Simulation summary

Calculations on Au (Fm-3m, No. 225) with RPBE yield a longitudinal speed of sound of 2.84 km/s, a transverse speed of sound of 0.952 km/s and a Debye temperature of 121 K. Measurements on Au (Fm-3m) find a longitudinal speed of sound of 3240 m/s, or 3.24 km/s (293 K, hard drawn), a transverse speed of sound of 1.2 km/s (293 K, hard drawn) and a Debye temperature of 165 K (low-temperature value).

With r2SCAN0, we obtain for C40 CrSi2 (P6222) a computed band gap of 2.31 eV. Measurements on it find a band gap of 0.3 eV (approximate).

With vdW-DF3-opt2, we obtain for hexagonal WC a lattice constant a of 2.911 Å and a lattice constant c of 2.840 Å. Experiment gives it a = 2.902, c = 2.831 Å (diffraction).

Calculations on KTiO(AsO<sub>4</sub>) (Pna2<sub>1</sub>, No. 33) (structure relaxed with r2SCAN+D4) with r2SCAN meta-GGA yield an electronic permittivity of 3.52.

Calculations on geversite (PtSb<sub>2</sub>) with HSE06 hybrid DFT yield a volume of 22.4 Å³ per atom. When it is measured, the volume is 22.28 Å³/atom (diffraction).

Calculations on Mg<sub>7</sub>Si<sub>4</sub>O<sub>14</sub>(OH)<sub>2</sub> (C2, No. 5) with r2SCAN+rVV10 yield a lattice constant a of 10.162 Å, a lattice constant b of 11.569 Å, a lattice constant c of 5.656 Å and a cell angle β of 126.41 degrees.

Calculations on Fe<sub>2</sub>As (P4/nmm, No. 129) with optB88-vdW yield a lattice constant a of 3.627 Å and a lattice constant c of 5.824 Å. When Fe2As (P4/nmm) is measured, a = 3.627, c = 5.973 Å (Cu2Sb type).

Calculations on chalcopyrite ZnGeAs<sub>2</sub> with optB86b-vdW yield a bulk modulus of 63 GPa.

With r2SCAN+D3, we obtain for Cd<sub>2</sub>SiO<sub>4</sub> (Fddd, No. 70) a lattice constant a of 5.988 Å, a lattice constant b of 9.755 Å and a lattice constant c of 11.857 Å. In experiments on it, a = 6.011 Å (single crystal, single-crystal X-ray diffraction, on the paper's own axes).

Calculations on α-Mg3Bi2 (P-3m1) with DFT-LDA yield a bulk modulus of 43 GPa. Experimentally, Mg3Bi2 (P-3m1) has a bulk modulus of 38.4 GPa (resonant ultrasound spectroscopy).

With evGW0, we obtain for Ba<sub>2</sub>HgS<sub>5</sub> (Pnma, No. 62) (r2SCAN+rVV10 optimized structure) a computed least direct gap of 3.50 eV.

Calculations on BiCu<sub>3</sub>O<sub>2</sub>(SeO<sub>3</sub>)<sub>2</sub>Cl (Pmmn, No. 59) with r2SCANh yield a lattice constant a of 6.319 Å, a lattice constant b of 9.639 Å and a lattice constant c of 7.268 Å. When it is measured, a = 6.354, b = 9.63, c = 7.22 Å (diffraction, on the paper's own axes).

Calculations on Mn<sub>3</sub>O<sub>4</sub> (I4<sub>1</sub>/amd, No. 141) with HSEsol yield a lattice constant a of 5.702 Å and a lattice constant c of 9.383 Å. In the lab, it shows a = 5.76, c = 9.46 Å (hausmannite).

Calculations on rhombohedral Sb<sub>2</sub>Te<sub>3</sub> (R-3m, No. 166) with revPBE+D3 yield a longitudinal speed of sound of 3.52 km/s, a transverse speed of sound of 2.08 km/s and a Debye temperature of 207 K. Experiment gives it a longitudinal speed of sound of 2.95 km/s (polycrystal, 300 K, resonant ultrasound), a transverse speed of sound of 1.75 km/s (polycrystal, 300 K, resonant ultrasound) and a Debye temperature of 160 K (approximate value).

Calculations on B2 ZrCo with HSEsol yield a lattice constant a of 3.206 Å. As measured, it has a = 3.197 Å (B2).

With BEEF-vdW, we obtain for rock-salt SrS (Fm-3m, No. 225) a TO phonon at Γ of 170 cm⁻¹. Measurements on SrS (Fm-3m) find a zone-centre TO phonon of 194 cm⁻¹ (NaCl type).

With r2SCAN+rVV10, we obtain for β-FeSe (P4/nmm) a formation energy of -0.38 eV per atom. When it is measured, the formation enthalpy is -75.3 kJ/mol (298 K).

With B3LYP, we obtain for KCu4AsS4 (P21) (on the r2SCAN structure) (remark: it relaxed far from the starting structure) a computed band gap of 2.68 eV.

With DFT (PBEsol), we obtain for marcasite-type CrSb<sub>2</sub> a lattice constant a of 5.959 Å, a lattice constant b of 6.793 Å and a lattice constant c of 3.246 Å. In the lab, it shows a = 6.027, b = 6.874, c = 3.272 Å (diffraction, on the paper's own axes).

Calculations on β-AgI (P63mc) with MS2 yield an elastic constant C33 of 42.0 GPa, an elastic constant C44 of 4.6 GPa and an elastic constant C66 of 5.1 GPa. Experimentally, it has a C33 of 35.4 GPa (wurtzite, 298 K), a C44 of 3.73 GPa (β, single crystal, 298 K, constant electric field) and a C66 of 3.99 GPa (wurtzite, 298 K).

With r2SCAN meta-GGA, we obtain for rock-salt LiBr (Fm-3m, No. 225) (r2SCAN+rVV10 optimized structure) (remark: of the electrons alone, at long wavelengths) a refractive index of 1.80 and a birefringence of 0.000. When it is measured, the refractive index is 1.783 (cubic, single crystal, at 589 nm, 298 K).

With AM05, we obtain for Li<sub>3</sub>Al<sub>2</sub> (R-3m, No. 166) a lattice constant a of 4.435 Å and a lattice constant c of 13.984 Å. Measurements on Li3Al2 (R-3m) find a = 4.482, c = 14.18 Å (powder X-ray diffraction).

Calculations on rock-salt LaSb (Fm-3m, No. 225) with HSE06 hybrid DFT yield a lattice constant a of 6.533 Å. In experiments on it, a = 6.49 Å (powder, X-ray diffraction).

Calculations on RbBiGeS4 (P21/c) with HSE06 hybrid DFT yield a volume of 29.1 Å³ per atom. Experiment gives it a volume of 27.41 Å³/atom (153 K, diffraction).